First-principles data

We ran DFT (LDA) on AgF [P6_3/mmc] (biaxial ε_∥ = +1.2%, (0001) plane) (remark: doubtful: it relaxed to a cell whose proportions differ from the given one's by over 8%) and found that its volume is 13 Å³ per atom. Experimentally, unstrained AgF (Fm-3m) has a volume of 14.89 Å³/atom (diffraction).

When WAl [Pm-3m] is calculated with DFT-PBEsol, the formation energy is 0.3 eV per atom.

When Ta10NbV [C2/m] is calculated with DFT-HSE06, the computed band gap is 0.0 eV.

We ran DFT-HSE06 on Hf2N2Se [P6_3/mmc] and found that its computed smallest direct gap is 2.819 eV.

When ZrTiNbN3 [P3m1] is calculated with HSE12s, the density of states within about 0.2 eV of the Fermi level is 0.318 states/eV per atom.

When Ba2TiSnSe6 [Fm-3m] is calculated with mBEEF (remark: doubtful), the density of states within about 0.2 eV of the Fermi level is 0.357 states/eV per atom.

When InAl2Sn [Fm-3m] is calculated with DFT-r2SCAN, the formation energy is 0.3 eV per atom.

When YAsV2O8 [I-4m2] is calculated with r2SCAN+D3(BJ)-ATM, the mean electron effective mass is 1.54 electron masses.